Calculated properties

Compound; Space group; Theory; Volume [Å³ per atom]; lab value
TiSi; P4/nmm; LDA; 14.5; -
wurtzite GaN; P63mc; PBE; 11.8; volume = 11.52 Å³/atom (diffraction)